Calculated properties

Formula & Symmetry & Case & observed & Theory & Remark & Result \\
\hline
P₂SSe₂ & C2/m, #12 & at 0.5 GPa & - & rev-vdW-DF2 & doubtful: the gap is so narrow that the bands may be inverted & directionally averaged hole effective mass (harmonic mean) 0.305 m_e \\
W₂TiMoTe₈ & P3m1, #156 & uniaxial strain ∥ [11̄00]: -1.6% & - & r2SCAN+rVV10 & - & lattice parameter along the a axis 3.552 angstrom; cell length c 28.39 angstrom; ρ 8.121 g/cm^3; average nearest-neighbour interatomic distance 2.727 angstrom; shortest Mo–X distance (X in the first shell) 2.719 angstrom; maximum distance from Mo to its first-shell neighbors 2.733 angstrom \\
ZrVS₃Se & Pm, #6 & - & - & rVV10 & - & atomic volume 21.2 Å³/atom \\
NaCdF3 & R3c & - & - & HSE & - & atomic volume 14.6 Å³/atom \\
MgCuSn₂Sb₄ & I4̄, #82 & - & - & AM05 & - & average DOS within approximately ±0.4 eV of the Fermi level 0.353 states/eV per atom \\
BaAg2GeSi & I4mm & - & - & r²SCAN & - & average DOS within approximately ±0.2 eV of the Fermi level 0.359 states/eV per atom \\
Pt₆Zn₃Al₂Ga & Cmmm, #65 & - & - & GAM & - & average DOS within approximately ±0.4 eV of the Fermi level 0.279 states/eV per atom \\
IrCoCu₂Al₆ & P3m1, #156 & - & - & PET-OMat-S (machine-learned potential) & - & enthalpy of formation -0.48 eV per atom \\
V₃Ni & Pm3̄n, #223 & using the V₃Ir cell parameters & - & LDA (VWN) & doubtful & maximum atom-resolved spin moment 0.000 Bohr magnetons \\
Gd₂PtAl₄Si₂ & I4/mmm, #139 & - & - & PET-OMat-S (machine-learned potential) & - & lowest Γ-point phonon frequency excluding acoustic modes (imaginary reported as negative) 77.30 cm-1 \\
C8H32B6CrO2 & P21/c & at 4.5 GPa & - & optB88-vdW & not the ground state; doubtful: the run may have ended in a false, metastable or unconverged electronic or spin state & net spin moment 0.04 Bohr magnetons per atom \\
LuScH₂Br₄ & P6̄2m, #189 & - & - & HSE06+D3 & - & ρ 5.416 g/cm^3; average nearest-neighbour interatomic distance 2.426 angstrom; lattice parameter along the a axis 6.342 angstrom; cell length c 14.30 angstrom \\
C₁₀H₆Cl₂N₂S₂ & P1̄, #2 & - & - & evGW0@r2SCAN & - & theoretical lowest direct bandgap 4.707 eV \\
L21 MnCo₂Al & - & -1.6% (110) biaxial strain & - & PBEsol+DMFT & - & largest persistent d-electron local moment in the paramagnet 3.119 Bohr magnetons; largest instantaneous d-shell moment m_inst 3.366 Bohr magnetons \\
Cs₂CdTe₂ & Ibam, #72 & - & - & GGA-PBEsol & - & conduction-band effective mass 0.23 m_e \\
CaCu₂Al & R3̄m, #166 & using the BaCu₂Al cell parameters & - & HSE12s & - & theoretical band gap 0.00 eV \\
Co₂AlSi & Fm3̄m, #225 & AFM stacking of FM (001) layers & - & r²SCAN & - & theoretical band gap 0.00 eV \\
InTe & Fm3̄m, #225 & uniaxial strain ∥ [110]: +2% & unstrained InTe (Fm-3m): volume 29.22 Å³/atom (diffraction) & HSE & - & atomic volume 30.1 Å³/atom \\
COSe & R3m, #160 & +4.5% (101̄0) biaxial strain & - & HSE06+D3 & doubtful & directionally averaged hole effective mass (harmonic mean) 2.791 m_e \\
CsInS2 & R-3m & on the lattice of CsScS2 & - & LAK & - & theoretical band gap 2.78 eV \\
TiIrCo₄ & F4̄3m, #216 & - & - & GGA-PBEsol & - & net spin moment 0.98 Bohr magnetons per atom \\
Ba3SrRh2O8 & P-3m1 & - & - & r²SCAN & - & ρ 5.732 g/cm^3; average nearest-neighbour interatomic distance 2.093 angstrom; lattice parameter along the a axis 5.941 angstrom; cell length c 7.898 angstrom; average distance from the Sr site to its 6 nearest neighbors 2.361 angstrom \\
Hg₂GeTe₄ & I4̄, #82 & -2% (100) biaxial strain & unstrained Hg2GeTe4 (I-4): band gap 0.4 eV (polycrystal, Goldsmid-Sharp estimate from the measured Seebeck maximum) & GGA-PBEsol & - & theoretical band gap 0.00 eV \\
CdHgZn₂Te₄ & Pm, #6 & Pm ordering, 46% unlike pairs & - & HSE & - & lattice parameter along the a axis 6.353 angstrom; lattice parameter b 4.481 angstrom; cell length c 8.992 angstrom; ρ 6.189 g/cm^3; average nearest-neighbour interatomic distance 2.701 angstrom \\
gamma-InSe & - & uniaxial strain ∥ [11̄00]: +2% & - & rev-vdW-DF2 & - & atomic volume 30.1 Å³/atom \\
L12 Ni₃Sn & Pm3̄m, #221 & +1% (001) biaxial strain & unstrained Ni3Sn (Pm-3m): volume 13.03 Å³/atom (diffraction) & WC & - & atomic volume 12.6 Å³/atom \\
Li₂O & Pnma, #62 & at 12 GPa & - & LAK & - & directionally averaged hole effective mass (harmonic mean) 1.571 m_e \\
WMo₂Se₂Te₄ & P3m1, #156 & - & - & rev-vdW-DF2 & - & theoretical band gap 0.64 eV \\
C2H9N5S7 & P-1 & - & - & HLE17 & doubtful & directionally averaged hole effective mass (harmonic mean) 3.610 m_e \\
MoWSi4 & P4/nmm & - & - & r²SCAN & - & average DOS within approximately ±0.4 eV of the Fermi level 0.089 states/eV per atom \\
Ge2Cu3ZnO6 & P4mm & on the lattice of Ge2Sn3ZnO6 & - & r2SCAN+rVV10 & doubtful & maximum atom-resolved spin moment 0.253 Bohr magnetons \\
MgCd₃Te₄ & I4̄2m, #121 & - & - & HSE & - & theoretical lowest direct bandgap 1.934 eV; directionally averaged hole effective mass (harmonic mean) 0.278 m_e \\